{"compound": "AlCu", "space_group": "R-3m", "method": "PBE+rVV10L", "mean atomic volume [Å³ per atom]": 13.7, "observed": "AlCu (C2/m): volume 14.03 Å³/atom (diffraction)"}
{"compound": "Cd4SnSiO8", "space_group": "I-4", "system": "under uniaxial strain of -0.75% in the [001] direction", "method": "PBE", "calculated direct gap Eg,dir [eV]": 0.843}
{"compound": "B1 InAs", "system": "(111) in-plane biaxial strain of +1.6%", "method": "SevenNet-l3i5 (machine-learned potential)", "E_strain [meV per atom]": 2.544, "average in-plane stress (σxx + σyy)/2 (tensile > 0) [GPa]": 1.043}
{"compound": "WSSe", "space_group": "R3m", "system": "under 2 GPa", "method": "PBE+D3(BJ)", "total (electronic + ionic) dielectric constant": 13.4}
{"compound": "Sc3V3N8", "space_group": "P-6", "method": "PBE", "mean atomic volume [Å³ per atom]": 14.7}
{"compound": "In2AlBN4", "space_group": "Pm", "method": "r²SCAN", "remark": "doubtful", "hole effective mass mh* harmonically averaged over directions [m0]": 0.936}
{"compound": "Ca2TeSe", "space_group": "P4mm", "system": "ordered, space group P4mm, 33% unlike pairs", "method": "PBEsol+SOC", "remark": "doubtful: it includes the strain energy of another functional's geometry", "ΔE relative to the P4/nmm configuration [meV per atom]": 5.102}
{"compound": "Hg4SiS6", "space_group": "Cc", "method": "PBEsol", "calculated E_gap [eV]": 0.41}
{"compound": "InGa2Al3P6", "space_group": "P31m", "method": "MACE-MPA-0 (machine-learned potential)", "compression modulus [GPa]": 86}
{"compound": "GeO2", "space_group": "R32", "method": "PBE", "mean atomic volume [Å³ per atom]": 19.5, "observed": "GeO2 (P42/mnm): volume 9.20 Å³/atom (diffraction)"}
{"compound": "GeSiN2O", "space_group": "Cc", "method": "r²SCAN", "calculated direct gap Eg,dir [eV]": 4.456}
{"compound": "BaSb2O6", "space_group": "P-31m", "method": "PBEsol", "lattice parameter a [Å]": 5.347, "lattice parameter c [Å]": 5.776, "mass density [g/cc]": 5.537, "average nearest-neighbour interatomic distance [Å]": 2.089, "shortest O nearest-neighbour distance [Å]": 2.013, "largest O–ligand distance in the first coordination shell [Å]": 2.013, "observed": "a = 5.304, c = 5.76 Å (lower of two quoted experimental values)"}
{"compound": "SnSiO4", "space_group": "Pmn21", "system": "+0.5% biaxial strain in the (001) plane", "method": "r²SCAN", "calculated E_gap [eV]": 2.38}
{"compound": "Cs2Cr2V2O9", "space_group": "P1", "method": "PBE+U", "calculated lowest unoccupied minus highest occupied band energy on the Brillouin-zone sampling grid (can exceed the band gap, 0 if smaller than 0.1 eV) [eV]": 1.39}
{"compound": "Zn3SSe2", "space_group": "I-4m2", "method": "MACE-MPA-0 (machine-learned potential)", "elastic stiffness coefficient c44 [GPa]": 39.48, "ν (Hill average)": 0.300, "isotropic aggregate VP [km/s]": 4.549, "vt (polycrystal) [km/s]": 2.430, "elastic Debye temperature θD [K]": 286.1}
{"compound": "MoNi2Cu", "space_group": "Fm-3m", "method": "PBEsol", "mean atomic volume [Å³ per atom]": 11.9}